Simulation summary

WC predicts that Rh2Sc2Zn [Immm] has a density of states within about 0.2 eV of the Fermi level of 0.543 states/eV per atom.

rSCAN predicts that SnSi3Ge4 [R3m] (remark: doubtful: it includes the strain energy of another functional's geometry) has a formation energy of 0.07 eV per atom.

PET-OMat-S (machine-learned potential) predicts that Co4RhTa [F-43m] has a lowest optical phonon at the zone centre (negative if imaginary) of 98.54 cm⁻¹.

PET-OMAD-S (machine-learned potential) predicts that In5AlN6 [P3m1] has a formation energy of -0.20 eV per atom.

WC gives Cl2PZn2 [C2/m] a computed band gap of 2.28 eV.

Measurements on BP (zinc blende, F-43m) find a highest zone-centre phonon of 794 cm⁻¹ (300 K, Raman scattering). DFT-LDA predicts that BP [P-6m2] (remark: without LO-TO splitting) has a highest zone-center phonon of 991 cm⁻¹.

PET-OMat-S (machine-learned potential) predicts that B2InMn2 [Cmmm] has a volume of 10.6 Å³ per atom.

EV93 predicts that ordered Mg0.8Zn0.2Se [I4/m] (remark: doubtful) has a hole mass (harmonic mean over directions) of 0.616 m_e.

MACE-MPA-0 (machine-learned potential) predicts that Cu4NbPt [F-43m] has a formation energy of -0.17 eV per atom.

PET-OMat-S (machine-learned potential) gives ordered Zn0.5Cd0.5O [P-6m2] (remark: doubtful: the cell and its end members may not have kept one structure) an energy of mixing from CdO and ZnO in the P63/mmc structure of 111.6 meV/atom.

r2SCAN meta-GGA gives TiFeIrZn [F-43m] (remark: doubtful) a volume of 13.7 Å³ per atom.

DFT-LDA predicts that GaMnV [I4mm] has a bulk modulus of 219 GPa.

SevenNet-l3i5 (machine-learned potential) predicts that Ba2Cd3Ag [R-3m] has a shear modulus (Hill average) of 7.75 GPa, a Young's modulus (Hill average) of 21.12 GPa, an elastic constant C11 of 37.29 GPa, an elastic constant C12 of 23.95 GPa, an elastic constant C13 of 20.89 GPa and an elastic constant C33 of 28.19 GPa.

GFN1-xTB (tight binding) gives zinc-blende SiGe [F-43m] (at 4.5 GPa) a volume of 22.0 Å³ per atom.

evGW0@r2SCAN gives Au3TaSe2Te2 [Cmm2] a computed band gap of 1.41 eV.

When unstrained CaO3Sn (Pnma) is measured, the optical gap is 4.44 eV (at an unstated temperature). GW (G0W0@PBEsol) predicts that post-perovskite CaO3Sn (-2% uniaxial strain along [100]) has a computed band gap of 4.48 eV.

MACE-MPA-0 (machine-learned potential) predicts that Ti3Co2Ga [P4/mmm] has a formation energy of -0.40 eV per atom.

PBEsol+DMFT gives Cu3O5Sr2 [Cmmm] a largest lasting moment of a d shell in the paramagnet of 0.344 μB, a largest instantaneous moment of a d shell of 0.907 μB and a mass enhancement of the quasiparticles of 3.127.

r2SCAN meta-GGA predicts that Ag3Se5TeTl3 [Cm] has a mean distance from Se to its 6 nearest neighbours of 2.879 Å and a mean distance from Te to its 6 nearest neighbours of 2.985 Å.

As measured, Mg0.4Cd0.6Te (alloy, F-43m) has a band gap of 2.35 eV (film, 5 K). B1WC predicts that ordered Mg0.4Cd0.6Te [R3m] has a computed smallest direct gap of 1.989 eV.

r2SCAN meta-GGA gives Hg2SnSiAs4 [I-4] a lattice constant a of 6.022 Å, a lattice constant c of 11.58 Å, a density of 6.705 g/cm³ and a mean distance to the nearest neighbour of 2.477 Å.

DFT (PBEsol) predicts that Mg4SSeTe2 [Cm] has an electron effective mass of 0.20 electron masses.

DFT (PBEsol) gives scheelite GeHfO4 a lowest optical phonon at the zone centre (negative if imaginary) of 139.9 cm⁻¹, a mean lattice thermal conductivity at 300 K of 11.09 W/(m K), a lattice thermal conductivity across the c axis at 300 K of 12.17 W/(m K), a lattice thermal conductivity along the c axis at 300 K of 8.933 W/(m K) and a mean lattice thermal conductivity at 300 K with a single isotope of each element of 11.19 W/(m K).

DFT (PBEsol) predicts that Li2Na2S3SeZn2 [Cm] has a mean electronic relative permittivity of 5.061 and a long-wavelength refractive index (mean over directions) of 2.250.